First-principles data

r2SCAN+rVV10 run on C11H14O2S (space group P21, No. 4) finished: nearest neighbours (C–H) = 1.08 Å, nearest neighbours (C–C) = 1.39 Å, nearest neighbours (C–O) = 1.42 Å, nearest neighbours (O–S) = 1.50 Å
r2SCAN+rVV10 run on C20H20N6NiO10 (space group P-1, No. 2) finished: mean Bader basin volume (Ni) = 9.0 Å³, mean Bader basin volume (C) = 9.8 Å³, mean Bader basin volume (O) = 15.8 Å³, mean Bader basin volume (N) = 11.5 Å³, mean Bader basin volume (H) = 4.5 Å³
r2SCAN run on AgS3Ta (space group Pnma, No. 62) finished: volume = 23.0 Å³/atom; vs expt.: AgS3Ta (Cmc21): volume = 18.39 Å³/atom (diffraction)
r2SCAN run on Co3Ti4 (space group R-3, No. 148) finished: resistivity times mean free path along worst axis = 19.5 ×10⁻¹⁶ Ω m², spin polarisation of current = 5 %
r2SCAN+rVV10 run on Tl2SrPuS4 (space group P2/m) finished: energy above hull = 37 meV/atom, cohesive energy = 4.29 eV/atom, density = 6.58 g/cm³, formation energy with spin-orbit coupling = -1.427 eV/atom
r2SCAN run on Ca2Ge4IrPd3 (space group P-4m2, No. 115) finished: plasma frequency = 4.65 eV, rms Fermi velocity = 6.48 ×10⁵ m/s, resistivity times mean free path = 15.3 ×10⁻¹⁶ Ω m², lowest plasma frequency = 1.90 eV, highest plasma frequency = 5.53 eV, resistivity times mean free path along best axis = 10.8 ×10⁻¹⁶ Ω m²
r2SCAN run on LuRhGe (space group Pnma) finished: field gradient Vzz (Lu) = -8.10 ×10²¹ V/m², field gradient's asymmetry (Lu) = 0.79, quadrupole coupling size (Lu) = 684 MHz, highest NQR line (Lu) = 137 MHz, field gradient Vzz (Rh) = 5.26 ×10²¹ V/m², field gradient's asymmetry (Rh) = 0.56
r2SCAN+rVV10 run on ZnIn2Se4 (space group R3m) finished: volume = 26.1 Å³/atom; vs expt.: ZnIn2Se4 (I-4): volume = 26.60 Å³/atom (diffraction)